Simulation summary

| Crystal | Space group | Case | lab value | Functional | Volume [Å³ per atom] |
|---|---|---|---|---|---|
| FeCo3B4 | Pm | -1.5% uniaxial strain along [010] | - | DFT (PBEsol) | 7.5 |
| diarsenic trioxide | P6_3mc | - | As2O3 (P21/c): volume 15.41 Å³/atom (diffraction) | DFT (PBEsol) | 12.0 |
| Sc4Sb2PSe | P4/mmm | - | - | PET-OMAD-S (machine-learned potential) | 21.8 |
| Zr5S4 | I4/m | under biaxial strain of +1.5% in the (001) plane | - | r2SCAN meta-GGA | 20.9 |
| antimony tritelluride | R-3c | uniaxial [1-100] strain of -1% | unstrained Sb2Te3 (R-3m): volume 31.97 Å³/atom (302 K, diffraction) | SevenNet-l3i5 (machine-learned potential) | 41.0 |
| AuBa2N | Cmcm | - | - | DFT (PBEsol) | 26.0 |
| In6N4PAs | P3m1 | - | - | optB88-vdW | 20.0 |
| MgAs4S8 | P-1 | - | - | rev-vdW-DF2 | 22.6 |